Within PET-OMat-S (machine-learned potential), GeNiPtSi [#99] is found to have an energy of formation of -0.36 eV per atom.
P2Se3Y4 [#187] was studied in LDA, where its highest zone-centre vibration of the computed cell equals 263.9 cm⁻¹.
Within rVV10, La substituting for Y in BrY [#164] (25% La substitution) is found to have a density of states within about 0.4 eV of the Fermi level of 1.020 states/eV per atom.
Within GGA-PBEsol, a sheet of Bi3SbSe6 is found to have an ionization potential of 5.76 eV.
Within GGA-PBEsol, a (111)-oriented surface of L12 Au3Ni [#221] (slab thickness = 9.1 Å) is found to have a mean distance to the nearest neighbour of 2.721 Å, a distance between the film's outermost nuclei of 6.921 Å and a shortest distance between two atoms of 2.676 Å.
Within GGA-PBE, L12 Au3Pd [#221] is found to have a bulk modulus of 147 GPa.
D03 Co3Fe was studied in PET-OMat-S (machine-learned potential), where its volume equals 11.2 Å³ per atom.
Ruddlesden-Popper Ba2O4Zr [#139] was studied in GGA-PBEsol, where its lattice constant a equals 4.181 Å and its lattice constant c equals 13.44 Å. Experimentally, Ba2O4Zr (I4/mmm) has a = 4.205, c = 13.587 Å (diffraction).
The (11-20) surface of Mg2ZnS3 [P-3m1] (3.6 Å film) was studied in HSE06@PBE, where its theoretical band gap equals 3.00 eV.
Within HSE, a sheet of GeSb2Te4 [R3m] (1 layer) is found to have a theoretical band gap of 0.67 eV.
Ga4SbAs3 [P-43m] was studied in PET-OMat-S (machine-learned potential), where its bulk modulus equals 54 GPa.
Within LDA, a (100)-oriented surface of Ni2Sc2Sn [#127] (slab thickness = 3.5 Å) is found to have a work function of 3.47 eV.